Calculated properties

Compound & Symmetry & Case & observed & Method & Result \\
\hline
Pb$_3$SeTe$_2$ & No. 71 & - & - & DFT-r2SCAN & lattice parameter a 4.532 Å; b-axis length 6.435 Å; cell parameter along the c axis 13.61 Å \\
Hf$_2$ScTiZr$_4$ & No. 123 & - & - & DFT-r2SCAN & lattice parameter a 4.465 Å; cell parameter along the c axis 8.980 Å \\
AlNb$_2$Ta & No. 123 & Mn$_{\mathrm{Ta}}$ center, 1 in 8 & - & DFT-r2SCAN & lattice parameter a 3.373 Å; cell parameter along the c axis 6.050 Å; mean dopant–neighbour distance over the 14 closest atoms 2.987 Å; relative change in mean atomic volume -1.255 % \\
BaAu4Bi & F-43m & Pt substituting for Au, 1 in 16 & - & DFT-r2SCAN & lattice parameter a 8.210 Å; mean dopant–neighbour distance over the 6 closest atoms 2.800 Å; relative change in mean atomic volume -0.109 % \\
Ge$_{13}$Si$_3$ & No. 160 & Pb$_{\mathrm{Ge}}$ center (site 9 of 13), 1 in 39 & - & DFT-r2SCAN & lattice parameter a 3.995 Å; cell parameter along the c axis 78.32 Å; mean dopant–neighbour distance over the 4 closest atoms 2.637 Å; relative change in mean atomic volume 1.401 % \\
C$_2$Ge$_3$Sn & No. 156 & - & - & DFT-r2SCAN & lattice parameter a 3.611 Å; cell parameter along the c axis 9.025 Å \\
Ca$_2$O$_7$Ta$_2$ & No. 227 & Er$_{\mathrm{Ca}}$ center, 1 in 8 & - & DFT-PBEsol & lattice parameter a 10.40 Å; mean dopant–neighbour distance over the 2 closest atoms 2.229 Å; relative change in mean atomic volume -0.151 % \\
Cu$_2$Se$_4$SiZn & No. 31 & Cd$_{\mathrm{Zn}}$ center, 12.5% Cd & - & DFT-HSE06 & lattice parameter a 7.809 Å; b-axis length 6.839 Å; cell parameter along the c axis 6.498 Å; mean dopant–neighbour distance over the 4 closest atoms 2.641 Å; relative change in mean atomic volume 0.737 % \\
Ba$_6$SSe$_3$Te$_2$ & No. 12 & - & - & DFT-r2SCAN & lattice parameter a 20.82 Å; b-axis length 4.770 Å; cell parameter along the c axis 9.569 Å \\
In$_2$MgSe$_4$ & No. 111 & Sb$_{\mathrm{Se}}$ center, 1 in 16 & - & DFT-r2SCAN & lattice parameter a 5.844 Å; cell parameter along the c axis 6.001 Å; mean dopant–neighbour distance over the 3 closest atoms 2.800 Å; relative change in mean atomic volume 1.932 % \\
Ag$_2$GeMgSe$_4$ & No. 82 & - & - & DFT-PBEsol & lattice parameter a 5.928 Å; cell parameter along the c axis 11.48 Å; ρ 5.175 g/cc; mean nearest-neighbor separation 2.466 Å; minimum interatomic distance 2.389 Å \\
Ga$_5$Mn$_2$Ti & No. 139 & - & - & DFT-PBEsol & lattice parameter a 3.813 Å; cell parameter along the c axis 15.29 Å; ρ 7.564 g/cc; mean nearest-neighbor separation 2.562 Å; minimum interatomic distance 2.518 Å \\
AgNiZn$_4$ & No. 12 & - & - & DFT-r2SCAN & lattice parameter a 9.306 Å; b-axis length 2.904 Å; cell parameter along the c axis 6.492 Å; ρ 8.650 g/cc; mean nearest-neighbor separation 2.516 Å; lattice angle β of the conventional cell 110.5 degrees \\
C$_2$Ge$_3$Si$_7$ & No. 156 & - & - & DFT-r2SCAN & lattice parameter a 3.634 Å; cell parameter along the c axis 18.20 Å \\
Ga3AlPSb3 & Pmm2 & Sn substituting for Al, 1 in 4 & - & DFT-r2SCAN & lattice parameter a 4.275 Å; b-axis length 4.255 Å; cell parameter along the c axis 11.92 Å; mean dopant–neighbour distance over the 4 closest atoms 2.739 Å; relative change in mean atomic volume 1.889 % \\
GeIn$_4$La$_3$ & No. 140 & Sb$_{\mathrm{Ge}}$ center, 1 in 4 & - & DFT-r2SCAN & lattice parameter a 8.700 Å; cell parameter along the c axis 12.24 Å; mean dopant–neighbour distance over the 6 closest atoms 3.251 Å; relative change in mean atomic volume 0.996 % \\
C$_3$NV$_2$Zr$_2$ & No. 12 & - & - & DFT-r2SCAN & lattice parameter a 5.476 Å; b-axis length 3.160 Å; cell parameter along the c axis 10.10 Å; ρ 6.464 g/cc; mean nearest-neighbor separation 2.184 Å; mean separation ⟨d⟩ between zirconium and its 6 closest neighbors 2.270 Å \\
AgHg$_2$InS$_4$ & No. 8 & Cu$_{\mathrm{Hg}}$ center (site 1 of 2), 1 in 8 & - & DFT-r2SCAN & lattice parameter a 15.20 Å; b-axis length 4.073 Å; cell parameter along the c axis 7.173 Å; mean dopant–neighbour distance over the 4 closest atoms 2.316 Å; relative change in mean atomic volume -2.761 % \\
HfSe$_6$Sn$_2$ & - & Ta$_{\mathrm{Hf}}$ center in a sheet, 1 in 4 & - & DFT-r2SCAN & lattice parameter a 6.636 Å; separation of the outermost nuclei along the surface normal 3.312 Å; mean dopant–neighbour distance over the 6 closest atoms 2.617 Å; per-atom area change ΔA/A$_0$ 0.054 % \\
thortveitite (O$_7$Sc$_2$Si$_2$) & No. 12 & vanadium dopant on a scandium site, 1 in 8 & - & DFT-HSE06 & lattice parameter a 6.464 Å; b-axis length 8.486 Å; cell parameter along the c axis 4.677 Å; mean dopant–neighbour distance over the 6 closest atoms 2.046 Å; relative change in mean atomic volume -0.963 % \\
CsO4Br & I41/amd & - & a = 5.751, c = 14.821 Å (diffraction) & DFT-HSE06 & lattice parameter a 5.832 Å; cell parameter along the c axis 15.00 Å; ρ 3.605 g/cc; mean nearest-neighbor separation 1.883 Å; minimum interatomic distance 1.609 Å \\
CdSTe$_3$Zn$_3$ & No. 25 & - & - & DFT-r2SCAN & lattice parameter a 4.297 Å; b-axis length 8.501 Å; cell parameter along the c axis 6.059 Å; ρ 5.428 g/cc; mean nearest-neighbor separation 2.519 Å; mean separation ⟨d⟩ between zinc and its 4 closest neighbors 2.598 Å \\
AsCu$_3$S$_4$ & No. 121 & Ge$_{\mathrm{As}}$ center, 1 in 4 & - & DFT-r2SCAN & lattice parameter a 5.254 Å; cell parameter along the c axis 10.48 Å; mean dopant–neighbour distance over the 4 closest atoms 2.249 Å; relative change in mean atomic volume -0.232 % \\
AgIrSc$_2$ & No. 123 & In$_{\mathrm{Ir}}$ center, 1 in 8 & - & DFT-r2SCAN & lattice parameter a 4.744 Å; cell parameter along the c axis 3.261 Å; mean dopant–neighbour distance over the 14 closest atoms 3.124 Å; relative change in mean atomic volume 2.295 % \\